- natalyite (NaO6Si2V): revPBE+D3 elastic constant C33 255 GPa, elastic constant C44 59.4 GPa, elastic constant C66 94.3 GPa
- Mo2S3 (space group P21/m, No. 11): r2SCAN+rVV10 spin magnetic moment of Mo 0.10 μB
- CsO12Se2Ta3 (space group P-3m1, No. 164), using the r²SCAN-relaxed structure: LAK calculated E_g 3.36 eV
- matlockite-type BaClF (space group P4/nmm): PBE+D3 bulk modulus B_0 45 GPa [lab value: bulk modulus = 62 GPa]
- rock-salt EuTe: PBE volume per atom 34.9 A^3/atom [lab value: volume = 35.68 Å³/atom (diffraction)]
- CaC2-type LuC2 (space group I4/mmm): r2SCAN0 formation enthalpy -0.27 eV/atom [lab value: formation enthalpy = -117 kJ/mol, or -0.404 eV/atom (298 K)]
- GdAl2 (space group Fd-3m): LAK bulk modulus B_0 84 GPa [lab value: bulk modulus = 80 GPa]
- NaCl-type LaS: RPBE (remark: the same as without the splitting, since it is a metal in RPBE) NAC-corrected ω_max at Γ 241 1/cm
- SrZrO3 (space group Pnma): PBE0 volume per atom 13.8 A^3/atom [lab value: volume = 13.79 Å³/atom (diffraction)]
- Heusler Cu2NiSn: vdW-DF-cx volume per atom 13.5 A^3/atom [lab value: volume = 13.26 Å³/atom (diffraction)]
- tetragonal C2La: vdW-DF-cx a 3.897 Å, cell length c 6.547 Å [lab value: a = 3.932, c = 6.574 Å (tetragonal CaC2-type, powder XRD)]
- rock-salt CTa (space group Fm-3m, No. 225): rVV10 isotropic shear modulus 207 GPa, orientation-averaged Young's modulus 509 GPa, isotropic Poisson ratio ν 0.229, elastic constant C11 692 GPa, elastic constant C12 124 GPa, elastic constant C13 124 GPa [lab value: shear modulus = 220 GPa (B1, 300 K), Young's modulus = 560 GPa, Poisson's ratio = 0.24 (face centered cubic), C11 = 550 GPa (B1, single crystal, neutron data), C12 = 150 GPa (B1, single crystal, neutron data)]
- hP12-B2W (space group P63/mmc, No. 194): BLYP isotropic shear modulus 191 GPa, orientation-averaged Young's modulus 472 GPa, isotropic Poisson ratio ν 0.233, elastic constant C11 540 GPa, elastic constant C12 134 GPa, elastic constant C13 184 GPa
- zircon-type ErO4V: BEEF-vdW volume per atom 13.5 A^3/atom [lab value: volume = 13.17 Å³/atom (diffraction)]
- szomolnokite (FeSO4·H2O) (space group C2/c): HSE06+D3 (remark: D3 may have made this false) elastic constant C33 72.2 GPa, elastic constant C44 26.7 GPa, elastic constant C66 29.7 GPa
- Rb2AgVS4 (space group Fddd): optB86b-vdW a 5.771 Å, unit cell dimension b 13.246 Å, cell length c 22.916 Å [lab value: a = 5.82, b = 13.359, c = 23.184 Å (diffraction, on the paper's own axes)]
- AsBrHg3S4 (space group P63mc, No. 186), using the r²SCAN-relaxed structure: HISS calculated E_g 2.78 eV [lab value: optical gap = 2.43 eV (taken as an indirect gap, at room temperature, from a Tauc plot of absorption, on a single crystal)]
- hcp Hf (space group P63/mmc, No. 194): PBEsol bulk modulus B_0 114 GPa [lab value: bulk modulus = 109 GPa (hcp)]
- layered perovskite La2O7Ti2 (space group P21, No. 4), using the r²SCAN-relaxed structure: HISS calculated E_g 5.24 eV [lab value: band gap = 3.8 eV (monoclinic perovskite)]
- AgBiP2Se6 (space group R-3), on the r2SCAN+rVV10 structure: r2SCANh calculated E_g 2.14 eV [lab value: band gap = 1.44 eV (single crystal, optical transmission)]
- IrSi3 (space group P63mc, No. 186): r2SCAN0 net spin moment 0.00 μB per atom
- Cl5Hg7InS6 (space group P-1, No. 2): BLYP (remark: it relaxed far from the starting structure) a 8.023 Å, unit cell dimension b 11.662 Å, cell length c 14.730 Å, lattice angle α 111.68 °, ∠(a, c) 108.48 °, unit cell angle ∠(a, b) 88.36 °
- half-Heusler MnNiSb (space group F-43m): optB86b-vdW net spin moment 1.33 μB per atom [lab value: saturation moment per atom = 1.3 μB (C1b)]
- AlC3Ta4 MAX phase: BEEF-vdW formation enthalpy -0.56 eV/atom